{"compound": "Cs2O4ScY", "space_group": "P-3m1, No. 164", "method": "HSE06", "theoretical direct band gap [eV]": 4.403, "G_VRH [GPa]": 46.99, "Young's modulus (Voigt–Reuss–Hill average) [GPa]": 120.4, "second-order elastic constant C11 [GPa]": 198.9, "second-order elastic constant C12 [GPa]": 67.26, "second-order elastic constant C13 [GPa]": 31.93}
{"compound": "Al2Cl2SSe", "space_group": "Pm, No. 6", "system": "under uniaxial strain of +2.4% in the [010] direction, other dimensions fixed", "method": "HSE06+D3", "theoretical direct band gap [eV]": 4.574, "median photon energy of the optical transitions [eV]": 8.829, "elastic strain energy [meV atom⁻¹]": 3.529, "uniaxial normal stress (compression negative) [GPa]": 1.858}
{"compound": "AgScSe2", "space_group": "P3m1, No. 156", "method": "HSE06", "theoretical direct band gap [eV]": 2.426, "G_VRH [GPa]": 19.13, "Young's modulus (Voigt–Reuss–Hill average) [GPa]": 51.92, "second-order elastic constant C11 [GPa]": 92.30, "second-order elastic constant C12 [GPa]": 38.80, "second-order elastic constant C13 [GPa]": 45.36}
{"compound": "Pb5S2SeTe2", "space_group": "I4mm, No. 107", "system": "at a pressure of 0.5 GPa", "method": "r²SCAN", "theoretical direct band gap [eV]": 0.766}
{"compound": "PdSe2", "space_group": "Fd-3m, No. 227", "method": "HSE12", "theoretical direct band gap [eV]": 1.179}
{"compound": "C14H6Mn2O6", "space_group": "P-1, No. 2", "method": "HSE06+D3", "theoretical direct band gap [eV]": 3.952}
{"compound": "S", "space_group": "C2/c", "method": "HSE06+D3", "theoretical direct band gap [eV]": 3.151, "hole effective mass m_h* harmonically averaged over directions [m0]": 0.632}
{"compound": "As2TeO6", "space_group": "Cmce", "method": "HSE06", "theoretical direct band gap [eV]": 1.921, "median photon energy of the optical transitions [eV]": 8.256}
{"compound": "LiGaSe2", "space_group": "P-4m2", "method": "r2SCAN0", "theoretical direct band gap [eV]": 3.300, "measured": "LiGaSe2 (Pna21): band gap 3.66 eV (at 80 K, from the optical absorption edge, on a single crystal)"}
{"compound": "Al2As3In2P", "space_group": "Cmm2, No. 35", "method": "HSE03", "theoretical direct band gap [eV]": 1.536}
{"compound": "Pb2S5Zn3", "space_group": "R3m, No. 160", "method": "GW (G₀W₀@r2SCAN)", "theoretical direct band gap [eV]": 1.793}
{"compound": "C6H4ClNO2", "space_group": "P1, No. 1", "system": "at a pressure of 2 GPa", "method": "LDA", "theoretical direct band gap [eV]": 2.827}
{"compound": "Ga2S2SeTeZn", "space_group": "P1, No. 1", "method": "RS-DDH", "theoretical direct band gap [eV]": 2.411, "median photon energy of the optical transitions [eV]": 6.012}
{"compound": "CdMgS4Zn2", "space_group": "I-42m, No. 121", "system": "(001) plane strained biaxially by +1.5%", "method": "r2SCANh", "theoretical direct band gap [eV]": 3.122}
{"compound": "C6H2Br4", "space_group": "P21/c", "system": "on the lattice of C6H2Cl4", "method": "DD-RSH-CAM", "theoretical direct band gap [eV]": 5.516}
{"compound": "Se10Ti4Zr", "space_group": "P-3m1, No. 164", "method": "HSE06+D3(BJ)", "remark": "doubtful", "theoretical direct band gap [eV]": 0.741}
{"compound": "AgI5Na4", "space_group": "R-3m, No. 166", "method": "GW (G₀W₀@r2SCAN)", "theoretical direct band gap [eV]": 4.437}
{"compound": "BaF2", "space_group": "P4/nmm, No. 129", "system": "-1% [110] uniaxial strain", "method": "DD-r2SCANH+SOC", "theoretical direct band gap [eV]": 11.24, "measured": "unstrained BaF2 (fluorite, Fm-3m): smallest direct gap 11.0 eV (single crystal, Γ15-Γ1 interband transition, above exciton peak, reflection spectra)"}
{"compound": "C22H24S2", "space_group": "P-1, No. 2", "system": "at a pressure of 0.5 GPa", "method": "HSE06+D3", "theoretical direct band gap [eV]": 3.488}
{"compound": "Cs3H6Rh", "space_group": "Fm-3m, No. 225", "method": "GAM", "theoretical direct band gap [eV]": 2.669}
{"compound": "Cu2MgSe4Si", "space_group": "Pmn21, No. 31", "method": "PBEsol", "theoretical direct band gap [eV]": 0.853}
{"compound": "Mg3Zn3Se4Te2", "space_group": "P3m1", "method": "PBEsol+D3(BJ)", "theoretical direct band gap [eV]": 0.925}
{"compound": "UZn2P2O10", "space_group": "C2/m", "method": "r²SCAN", "theoretical direct band gap [eV]": 2.023}
{"compound": "W2Mo2SeTe7", "space_group": "Cm", "method": "SOGGA", "theoretical direct band gap [eV]": 0.875}
{"compound": "Cd3MgS2Se2", "space_group": "Cmmm", "system": "-0.5% uniaxial strain along [010]", "method": "M06", "theoretical direct band gap [eV]": 1.182}
{"compound": "Cl2Ti", "space_group": "Fmm2, No. 42", "system": "+1% biaxial strain parallel to (010), zero out-of-plane strain", "method": "HSE06+D3", "theoretical direct band gap [eV]": 1.529, "elastic strain energy [meV atom⁻¹]": 1.468, "direction-averaged in-plane stress σ_ip (positive for tension) [GPa]": 1.790}
{"compound": "Cd3S2Se4Zn3", "space_group": "Pm, No. 6", "system": "(001) plane strained biaxially by +1.6%", "method": "r²SCAN", "theoretical direct band gap [eV]": 1.242}
{"compound": "Ba4PBiS", "space_group": "I4mm", "method": "HSE06", "theoretical direct band gap [eV]": 1.083, "hole effective mass m_h* harmonically averaged over directions [m0]": 0.684}
{"compound": "AuAsSe4", "space_group": "C2/c", "method": "HSE06", "theoretical direct band gap [eV]": 1.447}
{"compound": "BaN4Pb2SrZn2", "space_group": "Amm2, No. 38", "method": "HSE06", "theoretical direct band gap [eV]": 1.017}
{"compound": "Ag2O6PV", "space_group": "C2/m, No. 12", "system": "(100) plane strained biaxially by -1%", "method": "HLE17", "theoretical direct band gap [eV]": 2.064}
{"compound": "CdO8Zn7", "space_group": "P3m1, No. 156", "system": "(11-20) plane strained biaxially by +1%", "method": "PBEsol", "remark": "doubtful: the gap is so narrow that the bands may be crossed or inverted", "theoretical direct band gap [eV]": 0.129}